Simulation summary

formula  space group  observed  method  remark  result
C15 LuAl2  -  -  SCAN  -  mean atomic volume 18.9 Å^3/atom
Li3BO3  P21/c  -  PBE+D3  of the electrons alone, at long wavelengths  optical refractive index 1.63; optical birefringence 0.0773
K2CrO4  Pnma  refractive index 1.722 (tarapacaite, α, orthorhombic, single crystal, at 589 nm)  HSE06  of the electrons alone, at long wavelengths  optical refractive index 1.59; optical birefringence 0.0163
Ca3Al2Si3O12  Ia-3d, #230  refractive index 1.734 (grossular, at 589 nm, approximate)  B3LYP  of the electrons alone, at long wavelengths  optical refractive index 1.72; optical birefringence 0.000
BaSnS2  P21/c, #14  volume 28.57 Å³/atom (diffraction)  vdW-DF3-opt2  -  mean atomic volume 28.6 Å^3/atom
B19 TiPd  -  -  vdW-DF2  -  spin magnetic moment of Ti 0.00 μB
orthorhombic I  Cmce  volume 41.15 Å³/atom (100 K, diffraction)  PBEsol  -  mean atomic volume 39.7 Å^3/atom
pyrophanite (MnTiO3)  R-3  -  PBE0  the highest polar mode's  TO phonon wavenumber at the Brillouin zone centre 701 cm-1
LHO pyrochlore  -  -  BLYP  -  top Γ-point phonon frequency ν_max with the long-range dipole-dipole (LO-TO) correction 714 cm-1
cadmium tin diphosphide chalcopyrite  -  band gap 1.17 eV (chalcopyrite)  r²SCAN0  -  computed direct gap Eg^dir 2.08 eV
C15 CaAl2  Fd-3m, #227  Young's modulus 85.5 GPa (nanoindentation), C11 97 GPa  LAK  -  G_iso 48.5 GPa; Young's modulus (isotropic average) 117 GPa; isotropic Poisson ratio ν 0.205; elastic stiffness constant C11 134 GPa; elastic stiffness constant C12 32.1 GPa; elastic stiffness constant C13 32.1 GPa
Cr3B4  Immm, #71  -  optB86b-vdW  -  net magnetization 0.00 μB/atom